## ZrV3Si4 (space group Pm)
RPBE results
ΔH_f: -0.46 eV/atom

## InGa3P2As2 (space group Pmm2), +0.5% (001) biaxial strain
DFT (PBEsol) results
length of lattice vector a: 4.006 Å
unit cell dimension b: 4.018 Å
lattice parameter c: 11.30 Å
density: 4.891 g cm⁻³
average nearest-neighbor distance ⟨d_NN⟩: 2.428 Å
minimum first-shell distance around As: 2.445 Å

## Pb2BiNbO6 (space group Amm2), uniaxial [001] strain of -2%
DFT (PBE) results
remark: doubtful: the k-points may have missed a band edge, or a crossing of bands
effective mass of electrons: 0.63 m0

## PZT 50/50 (space group Amm2), uniaxial [100] strain of -2%
vdW-DF-C09 results
effective mass of electrons: 0.31 m0

## κ-alumina
LAK results
remark: doubtful: it includes the strain energy of another functional's geometry
ΔH_f: -3.32 eV/atom
expt.: formation enthalpy = -397 kcal/mol (κ, 298 K)

## alpha-tin (space group Fd-3m), uniaxial [001] strain of -0.8%
DFT (PBE) results
average volume per atom: 36.8 A^3/atom
expt.: unstrained Sn (Fd-3m): volume = 34.19 Å³/atom (diffraction)

## YScTaNbO8 (space group P2), -2.4% uniaxial strain along [001]
DFT (r2SCAN) results
maximum distance from O to its first-shell neighbors: 2.483 Å
average lateral strain: 0.764 %

## Nb2CoCuSn2 (space group P3m1)
DFT (PBE) results
DOS near E_F (about ±0.2 eV): 0.812 states/eV per atom

## GeYSb3Te7 (space group P3m1)
DFT (PBE) results
remark: doubtful: it includes the strain energy of another functional's geometry
ΔH_f: -0.38 eV/atom

## Ta3VO10 (space group Pm), pressure: 3 GPa
PBEsol+U results
average volume per atom: 12.9 A^3/atom

## GeSb2Se2Te2, ultrathin sheet
rVV10 results
remark: doubtful
EA: 4.19 eV

## Li6ZnO4 (space group P42/nmc)
RPBE results
lowest zone-center optical phonon frequency (negative if imaginary): 125.8 cm^-1